Co<sub>6</sub>W in I4/mmm, #139 by PBEsol+SOC => largest spin moment on one atom 1.668 μB, largest orbital moment on one atom, in size 0.070 μB
C<sub>7</sub>Cl<sub>5</sub>N in Pc, #7 by rVV10 => volume 17.8 Å³/atom
Bi2RuTiO6 in C2/m, at 16 GPa by DFT-LDA => density of states within about 0.2 eV of the Fermi level 0.336 states/eV per atom
Y2Zr2BiSb in I4mm by r²SCAN => calculated band gap 0.00 eV
CaFeSb2 in P4/nmm, at 3 GPa by GGA-PBEsol => change in volume -5.087 %
SrCaRu2O6 in P4/mmm, on the lattice of SrCaSn2O6 by LDA (VWN) => density of states within about 0.2 eV of the Fermi level 0.605 states/eV per atom, spin polarisation near the Fermi level 11.90 %, largest spin moment on one atom 1.150 μB
PbCa<sub>2</sub>I<sub>6</sub> in P-31m, #162 by DD-r2SCANH => calculated smallest direct gap 4.928 eV
bismuth oxyselenide (Bi<sub>2</sub>O<sub>2</sub>Se) in I4/mmm, #139, [100] axis strained uniaxially by -0.75% by r²SCAN => volume 18.6 Å³/atom [experimental value: unstrained Bi2O2Se (I4/mmm): volume = 18.49 Å³/atom (diffraction)]
In<sub>4</sub>B<sub>2</sub>N<sub>4</sub>AsP in Cm, #8 by PET-OMat-S (machine-learned potential) => formation energy -0.10 eV/atom
Al<sub>2</sub>GaIn<sub>3</sub>Sb<sub>6</sub> in Pm, #6 by HSE => calculated band gap 0.79 eV
Li<sub>2</sub>CsCl<sub>3</sub> in P-4m2, #115 by HSE06+BSE => refractive index at 589 nm with excitons 1.808
Bi3Sb2S2 in C2/m by r²SCAN => density of states within about 0.2 eV of the Fermi level 0.286 states/eV per atom
RePd5 in Cmmm, -2.4% biaxial strain in the (001) plane by GGA-PBEsol => volume 14.1 Å³/atom
GaFeMnMo in F-43m, #216 by HSE12 (remark: doubtful) => calculated smallest direct gap 0.743 eV
ZrTaNi2Ge4 in P4mm, +1.2% shear strain between [001] and [100] by PET-OMat-S (machine-learned potential) => energy relative to the unstrained cell 0.620 meV/atom, shear stress 1.062 GPa
CuFeTa<sub>2</sub> in P4/mmm, #123, keeping the Hf<sub>2</sub>FeCu lattice by HSE => density of states within about 0.2 eV of the Fermi level 0.732 states/eV per atom, spin polarisation near the Fermi level -1.03 %, largest spin moment on one atom 2.889 μB
TaRe3Se6Te2 in P-6m2 by r2SCAN+D3(BJ) (remark: doubtful: it includes the strain energy of another functional's geometry) => formation energy -0.20 eV/atom
MoWS<sub>4</sub> in Cm, #8 by r2SCAN+D3(BJ) => formation energy -1.02 eV/atom
sodium monoxide (Na<sub>2</sub>O) in P4<sub>2</sub>/mnm, #136 by GW (G0W0 from r2SCAN) => calculated smallest direct gap 2.568 eV
Nb4Al in Fmmm, +1.5% uniaxial strain along [001] by LDA (VWN) => density of states within about 0.2 eV of the Fermi level 1.006 states/eV per atom
AgNiB<sub>2</sub>F<sub>8</sub> in P-3m1, #164 by r²SCAN => spin polarisation near the Fermi level -77.02 %, largest spin moment on one atom 1.231 μB
Zn<sub>2</sub>SrK<sub>2</sub>Se<sub>3</sub>S in P-1, #2 by r²SCAN => calculated band gap 2.34 eV
ZnTe in R3m by r²SCAN => elastic constant C13 26.05 GPa, elastic constant C33 99.30 GPa, elastic constant C44 20.96 GPa, Poisson's ratio (Hill average) 0.284, longitudinal speed of sound in a polycrystal 3.844 km/s, transverse speed of sound in a polycrystal 2.109 km/s [experimental value: ZnTe (F-43m): Poisson's ratio = 0.31, longitudinal speed of sound = 3.8 km/s (298 K)]
NbAs in Pnma by r²SCAN => volume 18.1 Å³/atom [experimental value: NbAs (I41md): volume = 17.39 Å³/atom (diffraction)]
SiPd<sub>2</sub> in I4/mmm, #139 by PBEsol+DMFT => largest lasting moment of a d shell in the paramagnet 0.000 μB, largest instantaneous moment of a d shell 0.716 μB, mass enhancement of the quasiparticles 1.019
C18H10Te4 in P-1 by rVV10 => shear modulus (Hill average) 8.04 GPa, Young's modulus (Hill average) 20.95 GPa, Poisson's ratio (Hill average) 0.303
B<sub>5</sub>AlP<sub>5</sub>As in P3m1, #156, [11-20] axis strained uniaxially by -1.5% by GFN1-xTB (tight binding) => energy relative to the unstrained cell 2.551 meV/atom, uniaxial stress, positive in tension -4.036 GPa
CaI2 in Pnma by GGA-PBEsol => shear modulus (Hill average) 6.20 GPa, Young's modulus (Hill average) 15.91 GPa, Poisson's ratio (Hill average) 0.283, longitudinal speed of sound in a polycrystal 2.248 km/s, transverse speed of sound in a polycrystal 1.238 km/s, elastic Debye temperature 119.9 K
TaCaBa<sub>2</sub>S<sub>6</sub> in C2/m, #12 by GGA-PBEsol => formation energy -1.58 eV/atom
IrNdSb in I4<sub>1</sub>md, #109, at a pressure of 3 GPa by HSE => magnetic moment 1.05 μB/atom
Sn3Cd3Se5Te in P3m1 by GGA-PBEsol => formation energy -0.42 eV/atom
PdCu4Sn in F-43m by WC => density of states within about 0.2 eV of the Fermi level 0.478 states/eV per atom